Computed values

We ran GFN1-xTB (tight binding) on HfSi2N4 (R3m) and found that its calculated band gap is 1.4 eV. When ordered Hf0.5Zr0.5O2 (P2_1/c) is calculated with PBE0@PBE, the calculated band gap is 6.3 eV. When germanium dioxide (P6_422) is calculated with HSE06 hybrid DFT, the calculated band gap is 4.9 eV. In the lab, GeO2 (rutile, P42/mnm) shows a band gap of 4.68 eV (10 K, optical absorption). When a (010)-oriented film of strontium chloride (about 13 Å thick) is calculated with HSE06 hybrid DFT, the calculated band gap is 6.4 eV. When ordered SrZr0.5Ti0.5O3 (Fm-3m) is calculated with B3LYP, the calculated band gap is 4.3 eV. We ran HSE06@PBE on CsRbS3 (Cmc2_1) and found that its calculated band gap is 2.5 eV. When a nanosheet of 2H-lead iodide (2 layers) is calculated with r²SCAN+rVV10, the calculated band gap is 2.8 eV. As measured, bulk PbI2 (P-3m1) has a band gap of 2.55 eV (a direct gap, at about 4 K, from the exciton series). When indium(I) iodide(001) (Cmcm) (9.4 Å film) is calculated with DFT (PBEsol), the calculated band gap is 1.6 eV. We ran DFT (PBEsol) on Cs2PbGeI4Br2 (I4/mmm) and found that its calculated band gap is 0.7 eV. We ran HSE03 on TiWO5(100) (Pmn2_1) (5.7 Å film) and found that its calculated band gap is 2.9 eV. When chlorargyrite (silver chloride) is calculated with HSE06 hybrid DFT, the calculated band gap is 2.4 eV. Measurements on it find a band gap of 3.25 eV (indirect). We ran HSE06 hybrid DFT on HfVO4(001) (P2_1) (14.9 Å film) (remark: doubtful: the step to a band edge, which was taken from another method's bands, may not hold here) and found that its calculated band gap is 2.0 eV. When calcium metasilicate (R-3c) is calculated with PBE0@PBE, the calculated band gap is 6.1 eV. We ran HSE06 hybrid DFT on a nanosheet of H2NiO2 (P-3m1) (3 layers) and found that its calculated band gap is 3.2 eV. In the lab, H2NiO2 (P-3m1) shows an optical gap of 3.7 eV (approximate, p-type, discharged electrode material, optical absorption). When a sheet of HfS2 is calculated with HSE06 hybrid DFT, the calculated band gap is 2.0 eV. When Sc2In2GaN5 (Cm) is calculated with DFT (PBEsol), the calculated band gap is 1.7 eV.